compound & space group & case & theory & remark & result & observed \\
\hline
Al3CoCu2 & P4/mmm & - & DFT (LDA) & doubtful: it includes the strain energy of another functional's geometry & formation energy -0.37 eV per atom & - \\
Pt4Ru5 & I4/mmm & +3% strain applied along the [110] axis & rev-vdW-DF2 & - & calculated bandgap 0.00 eV & - \\
AuGa3As2Se2 & P-4m2 & - & rev-vdW-DF2 & - & formation energy -0.27 eV per atom & - \\
C13H10N4O5 & C2 & (010)-plane biaxial strain: +3% & rVV10 & - & mean atomic volume 10.0 A^3/atom & unstrained C13H10N4O5 (C2): volume 9.89 Å³/atom (120 K, diffraction) \\